crystal, symmetry, case, method, result, experimental value
Ni4GeSi3, R3, -0.5% biaxial strain in the (0001) plane, DFT-PBE, N(E) within ~0.2 eV of EF 0.363 states/eV per atom; strain energy per atom 0.445 meV/atom; mean in-plane stress σ∥ (positive = tensile) -1.199 GPa, -
cubic ScGa, "Pm-3m, #221", -, WC, N(E) within ~0.2 eV of EF 0.476 states/eV per atom; avg. Fermi velocity vF 4.043 10⁵ m/s, -
CoNi3, Cmmm, "+2% biaxial strain in the (001) plane, other dimensions held", vdW-DF-cx, N(E) within ~0.2 eV of EF 1.434 states/eV per atom; avg. Fermi velocity vF 2.373 10⁵ m/s; spin polarization around the Fermi energy -77.78 %; maximum local spin moment 1.685 μB, "unstrained CoNi3 (alloy, Fm-3m): ordered moment = 1.9 μB (for Co, neutron diffuse scattering)"
trigonal PdPtS2, "P-3m1, #164", -, DFT-PBE, N(E) within ~0.2 eV of EF 0.425 states/eV per atom; avg. Fermi velocity vF 3.543 10⁵ m/s, -